HISS run on Ti2BaAs2O (P4/mmm) finished: density of states within about 0.4 eV of the Fermi level = 0.333 states/eV per atom
DFT-PBEsol run on SnInPt (F-43m) (remark: doubtful) finished: density of states within about 0.4 eV of the Fermi level = 0.347 states/eV per atom, energy of mixing from PtSn2 and PtIn2 in the Fm-3m structure = -29.09 meV/atom
DFT-PBEsol run on Ga3AlAg6Ca2 (P-6m2) finished: density of states within about 0.4 eV of the Fermi level = 0.386 states/eV per atom
DFT-PBEsol run on Mo3Nb6ZrHf2 (Cmmm) finished: density of states within about 0.4 eV of the Fermi level = 1.163 states/eV per atom, shear modulus (Hill average) = 47.77 GPa, Young's modulus (Hill average) = 130.8 GPa, highest zone-centre vibration of the computed cell = 232.2 cm⁻¹, energy of mixing from HfNb2Mo and ZrNb2Mo in the P4/mmm structure = 0.733 meV/atom, Poisson's ratio (Hill average) = 0.369
SCAN+rVV10 run on La2NiZnB (P4/mmm) finished: density of states within about 0.4 eV of the Fermi level = 0.736 states/eV per atom
DFT-r2SCAN run on Sc2MoAl3 (R-3m) finished: density of states within about 0.4 eV of the Fermi level = 0.671 states/eV per atom
DFT-PBEsol run on Fe2Mn4Si5Ge (Imm2) finished: density of states within about 0.4 eV of the Fermi level = 0.618 states/eV per atom, spin polarisation near the Fermi level = -4.63 %, highest zone-centre vibration of the computed cell = 459.4 cm⁻¹, largest spin moment on one atom = 1.727 μB, energy of mixing from Mn2FeGe3 and Mn2FeSi3 in the Cmmm structure = 12.29 meV/atom
vdW-DF3-opt1 run on Ti2W2Ge3Si5 (P4mm) finished: density of states within about 0.4 eV of the Fermi level = 0.357 states/eV per atom
DFT-r2SCAN run on Sc2SiTe (R-3m) finished: density of states within about 0.4 eV of the Fermi level = 0.188 states/eV per atom
optB88-vdW run on PtFrCl6 (R-3m) finished: density of states within about 0.4 eV of the Fermi level = 1.282 states/eV per atom
optB88-vdW run on Ir6Zn3Al2Ga (Immm) finished: density of states within about 0.4 eV of the Fermi level = 0.294 states/eV per atom
DFT-r2SCAN run on Cu2Ta3ZrHf2 (I4mm) finished: density of states within about 0.4 eV of the Fermi level = 0.910 states/eV per atom, highest zone-centre vibration of the computed cell = 198.4 cm⁻¹, energy of mixing from HfZr2Cu and HfTa2Cu in the P4/mmm structure = 35.95 meV/atom
DFT (LDA) run on Sn3CoRe2 (Cmmm) finished: density of states within about 0.4 eV of the Fermi level = 0.966 states/eV per atom
DFT-HSE06 run on Cu2AuAgSr2Si4 (C222) finished: density of states within about 0.4 eV of the Fermi level = 0.266 states/eV per atom, shear modulus (Hill average) = 50.63 GPa, Young's modulus (Hill average) = 126.6 GPa, highest zone-centre vibration of the computed cell = 385.8 cm⁻¹, energy of mixing from SrAuCuSi2 and SrAgCuSi2 in the I-4m2 structure = -1.192 meV/atom, Poisson's ratio (Hill average) = 0.250
HISS run on MnY2Zn3 (P4/mmm) finished: density of states within about 0.4 eV of the Fermi level = 0.409 states/eV per atom, spin polarisation near the Fermi level = -19.83 %, largest spin moment on one atom = 4.575 μB
DFT-PBEsol run on hexagonal magnesium diboride finished: density of states within about 0.4 eV of the Fermi level = 0.228 states/eV per atom, shear modulus (Hill average) = 120.0 GPa, Young's modulus (Hill average) = 284.6 GPa, elastic constant C11 = 425.0 GPa, elastic constant C12 = 60.28 GPa, elastic constant C13 = 44.48 GPa [experimental value: shear modulus = 115.6 GPa (polycrystal, 295 K, resonant ultrasound spectroscopy), Young's modulus = 273.5 GPa (ceramic, resonant ultrasound spectroscopy)]
HISS+SOC run on MoWTi2S2Se6 (Pmm2), -2% biaxial strain in the (010) plane finished: density of states within about 0.4 eV of the Fermi level = 0.233 states/eV per atom
BLYP run on RhPt (R-3m) finished: density of states within about 0.4 eV of the Fermi level = 1.579 states/eV per atom
AM05 run on AuTa4 (Fmmm) finished: density of states within about 0.4 eV of the Fermi level = 0.939 states/eV per atom
r2SCAN+D3(BJ)-ATM run on GaPtMg2O6 (R3) finished: density of states within about 0.4 eV of the Fermi level = 0.439 states/eV per atom
r2SCAN+SOC run on V2Pd8NiRu (C2/m), +1.6% uniaxial strain along [010] finished: density of states within about 0.4 eV of the Fermi level = 1.060 states/eV per atom
r2SCAN+SOC run on Ag4TiMg (Cmmm) finished: density of states within about 0.4 eV of the Fermi level = 0.451 states/eV per atom
DFT (LDA) run on FeSc (Pm-3m) finished: density of states within about 0.4 eV of the Fermi level = 1.518 states/eV per atom, spin polarisation near the Fermi level = -39.59 %, largest spin moment on one atom = 0.595 μB
LDA (VWN) run on In2CdCo6Sc3 (C2/m) finished: density of states within about 0.4 eV of the Fermi level = 0.908 states/eV per atom